* cuprite cuprous oxide, (111) facet, 4.9 Å thin film: PBEsol ionization energy 5.25 eV; vs observed: ionisation energy 5.78 eV ((111) face, 90 K, 6 eV laser photoemission)
* Si3CGe2 (P3m1), (11-20) facet, 5.5 Å thin film: PBE (remark: doubtful: it includes the strain energy of another functional's geometry) surface energy 0.62 J/m2
* AlTaO4 (aluminum tantalate) (C2/m), (100) facet, 11.6 Å thin film: PBE theoretical band gap 3.99 eV
* Hg5Se2Te3 (Imm2): Stillinger-Weber (force field) lowest optical phonon at the zone centre (negative if imaginary) 33.28 cm⁻¹